First-principles data

Bi₃TeBr₇ in P3m1 | r²SCAN+rVV10 | field gradient Vzz (Bi) -41.5 ×10²¹ V/m² | field gradient's asymmetry (Bi) 0.02 | quadrupole coupling size (Bi) 424 MHz | highest NQR line (Bi) 70.6 MHz | field gradient Vzz (Te) 5.63 ×10²¹ V/m² | field gradient's asymmetry (Te) 0.00
Ca₄ZrTa₃N₈ in R-3m | r2SCAN | reflectance (450 nm) 25 % | reflectance (550 nm) 16 % | reflectance (633 nm) 14 % | reflectance (650 nm) 13 %
Bi₂GeSe₄ in R-3m | r²SCAN+rVV10 | gap slope with pressure -142 meV/GPa | theoretical gap slope with log volume 5.00 eV | theoretical least direct gap slope with log volume 5.00 eV | hydrostatic bulk modulus 35.1 GPa
La₂Co₂Si in C2/c | r2SCAN | states at the Fermi level 0.30 per eV per atom
Pt in I4/mmm | r2SCAN (remark: metallic, and in good metals electrons carry most of the heat) | electronic thermal conductivity by Wiedemann Franz at 300 K 150 W/(m K) | bulk over shear modulus 3.77 | longitudinal sound speed 4.14 km/s | transverse sound speed 1.84 km/s | mean sound speed 2.07 km/s | Debye temperature 247 K | minimum lattice thermal conductivity 0.70 W/(m K) [experimental value: Pt (Fm-3m): transverse speed of sound 1730 m/s, or 1.73 km/s (293 K), mean speed of sound 1.933 km/s (Debye average of CRC Handbook measured speeds); Pt (phase not stated): longitudinal speed of sound 3.96 km/s (plate (bulk) velocity), Debye temperature 240 K (mostly from low-temperature calorimetry)]
HP-Bi2O3 in P31c | r2SCAN | electron effective mass 0.34 m_e
TaPd2Pt in I4/mmm | r2SCAN | theoretical band gap 0.00 eV
Sr₂LaFe₂O₇ in I4/mmm | r²SCAN+U | nearest neighbours (Fe–O) 1.94 Å | nearest neighbours (Sr–O) 2.47 Å | nearest neighbours (La–O) 2.69 Å
ScMg2Ni in I4/mmm | r2SCAN | interband ε2 (0.5 eV) 124 | interband ε2 (0.75 eV) 46 | interband ε2 (1 eV) 18 | interband ε2 (1.25 eV) 10 | interband ε2 (1.5 eV) 9.1 | interband ε2 (2 eV) 12
NaLiCaI₄ in Imma | r²SCAN+rVV10 | theoretical least direct gap 4.18 eV | theoretical band gap with spin-orbit coupling 3.89 eV
Sc₂GaS₄ in Fd-3m | r2SCAN | bulk modulus 76 GPa
Cs₂(SH)Cl in P4/nmm | r²SCAN+rVV10 | electrons per atom (filled shells, Cl 3p) 5.8 | band centre from the valence band top (filled shells, Cl 3p) -1.56 eV
TaTeS in P21/m | r²SCAN+rVV10 | permittivity at 633 nm (ε1) 2.7 | permittivity at 633 nm (ε2) 7.4
C₅H₁₀N₂S₅ in P-1 | r²SCAN+rVV10 | mean Bader basin volume (C) 9.1 Å³ | mean Bader basin volume (H) 5.4 Å³ | mean Bader basin volume (N) 13.2 Å³ | mean Bader basin volume (S) 26.4 Å³
Ba₂Pt₃CuZn₄ in P-4m2 | r2SCAN | formation energy -0.57 eV/atom
Y₂Ge₉ in Pmmn | r2SCAN | resistivity times mean free path along worst axis 69.6 ×10⁻¹⁶ Ω m²